{"formula": "tetragonal Nb4Mn", "sg": "I4/m", "xc": "r²SCAN", "softest optical mode frequency at q = 0 (negative if unstable) [1/cm]": 152.7}
{"formula": "Mn3Si", "sg": "Fm-3m", "case": "-1.2% uniaxial strain along [001]", "xc": "HSE", "remark": "doubtful", "volume per atom [Å^3/atom]": 10.8, "observed": "unstrained Mn3Si (Fm-3m): volume = 11.71 Å³/atom (diffraction)"}
{"formula": "antiperovskite Ca3SnO", "sg": "Pm-3m", "case": "+1.5% biaxial strain in the (110) plane", "xc": "HSE", "theoretical minimum direct energy gap [eV]": 0.370, "elastic strain energy [meV atom⁻¹]": 4.418, "half-trace of the in-plane stress tensor (compression negative) [GPa]": 2.039}
{"formula": "ZrRh2Ni", "sg": "P4/mmm", "xc": "SevenNet-l3i5 (machine-learned potential)", "elastic stiffness constant C44 [GPa]": 65.51, "ν_VRH": 0.355, "v_L (polycrystal) [km s⁻¹]": 5.255, "polycrystalline transverse sound velocity [km s⁻¹]": 2.494, "Debye characteristic temperature from elastic data [K]": 338.4}
{"formula": "InFBrI", "sg": "R3m", "xc": "HSE06+D3", "theoretical band gap E_g [eV]": 1.67}
{"formula": "monoclinic Cu10InSn", "sg": "C2/m", "xc": "GGA-PBEsol", "electronic density of states near the Fermi level (within about 0.4 eV) [states/eV per atom]": 0.286}
{"formula": "hexagonal TaB4", "sg": "P6_3/mmc", "xc": "r²SCAN", "density [g cm⁻³]": 8.536, "average nearest-neighbor distance [angstrom]": 1.836, "lattice parameter along the a axis [angstrom]": 2.973, "unit-cell edge length c [angstrom]": 11.40, "avg. NN distance at the Ta site (8 neighbors) [angstrom]": 2.369}
{"formula": "rhombohedral Ba2NiGe", "sg": "R3m", "xc": "BEEF-vdW", "ΔE_f [eV per atom]": -0.39}
{"formula": "monoclinic PbZn5S4Te2", "sg": "Cm", "case": "constrained to the HgZn5S4Te2 lattice", "xc": "GGA-PBEsol", "theoretical band gap E_g [eV]": 1.18}
{"formula": "tetragonal Al2AsBi", "sg": "I-42d", "xc": "PET-OMAD-S (machine-learned potential)", "average lattice thermal conductivity at 300 K [W/m-K]": 11.47, "κ_ph(300 K) perpendicular to the c axis [W/m-K]": 12.07, "lattice thermal conductivity κ_L along c at 300 K [W/m-K]": 10.27, "average κ_L at 300 K (isotopically pure) [W/m-K]": 11.47}
{"formula": "monoclinic Na2LiAgAu2C6", "sg": "C2", "xc": "r²SCAN", "density [g cm⁻³]": 4.462, "average nearest-neighbor distance [angstrom]": 1.737, "lattice parameter along the a axis [angstrom]": 11.27, "b lattice parameter [angstrom]": 7.189, "unit-cell edge length c [angstrom]": 6.631, "β angle of the conventional unit cell [deg]": 119.7}
{"formula": "tetragonal NbMo2", "sg": "P4/mmm", "xc": "r²SCAN", "density [g cm⁻³]": 9.656, "average nearest-neighbor distance [angstrom]": 2.757, "lattice parameter along the a axis [angstrom]": 3.194, "unit-cell edge length c [angstrom]": 9.604, "avg. NN distance at the Nb site (8 neighbors) [angstrom]": 2.783}
{"formula": "tetragonal LiYF4", "sg": "P4/mmm", "xc": "GGA-PBEsol", "softest optical mode frequency at q = 0 (negative if unstable) [1/cm]": -89.84, "average ε_∞": 2.369, "zero-frequency electronic refractive index (directional average)": 1.539, "birefringence (n_e − n_o)": -0.058, "observed": "LiYF4 (I41/a): refractive index = 1.477 (single crystal, at 633 nm)"}
{"formula": "Zn4RhCu", "sg": "I4/mmm", "xc": "r²SCAN", "softest optical mode frequency at q = 0 (negative if unstable) [1/cm]": 57.09}
{"formula": "tetragonal Pt2CuAl", "sg": "P4mm", "xc": "r²SCAN", "basal-plane ρλ [10⁻¹⁶ Ω m²]": 10.41, "ρλ product along [001] [10⁻¹⁶ Ω m²]": 37.16}
{"formula": "orthorhombic RhNiAg4", "sg": "Pmmm", "case": "constrained to the RhPdAg4 lattice", "xc": "N12", "electronic density of states near the Fermi level (within about 0.2 eV) [states/eV per atom]": 0.798, "largest local spin magnetic moment μ_spin [μ_B]": 0.516}